Formula, Space group, Case, measured, Theory, Result
WRu2Al, Fm-3m, -, -, GGA-PBEsol, a 6.071 Å; mass per unit volume 12.26 g/cm³; average nearest-neighbor distance 2.629 Å
cubic F2Sr, "Fm-3m, No. 225", under 5 GPa, -, GGA-PBE, hole effective mass mh* harmonically averaged over directions 2.174 mₑ
CaSb2Zn2, "P-3m1, No. 164", -, volume 25.50 Å³/atom (diffraction), optB86b-vdW, volume 25.4 Å³/atom
B4 OZn, -, biaxially strained by -1% in the (0001) plane, "unstrained OZn (zincite, P63mc): electron mobility 200 cm²/(V s) (lattice mobility)", PBEsol on HSE06 bands with spin–orbit coupling, directionally averaged electron mobility at 300 K 310.7 cm² V⁻¹ s⁻¹; directionally averaged electron mobility in the plane of the applied strain at T = 300 K 327.2 cm² V⁻¹ s⁻¹; out-of-plane electron mobility at 300 K under in-plane strain 277.8 cm² V⁻¹ s⁻¹